Calculated properties

PBEsol gives TiHfLaKO6 (space group Pmm2) (2/2 SL) an electron effective mass m* of 1.05 m_0.

rev-vdW-DF2 predicts that Sn2Ge2SSe3 (space group Pm) (4 + 4 superlattice) has an electron effective mass m* of 0.23 m_0.

PBEsol predicts that ordered Sn0.5Si0.5O2 (space group F-43m) has an electron effective mass m* of 0.48 m_0.

rev-vdW-DF2 gives GeZnO2 (space group P4mm) an electron effective mass m* of 0.88 m_0.

PBE predicts that GaAlCdS4 (space group P2) (2/2 SL) has an electron effective mass m* of 0.24 m_0.

PBEsol gives ordered Hf0.5Zr0.5O2 (space group I-4m2) (1/1 SL) an electron effective mass m* of 0.64 m_0.

BLYP+D3 predicts that hexagonal ZnSe has an electron effective mass m* of 0.10 m_0. In experiments on ZnSe (F-43m), the electron mass is 0.17 m_e.

WC gives hexagonal GaInO3 an electron effective mass m* of 0.18 m_0.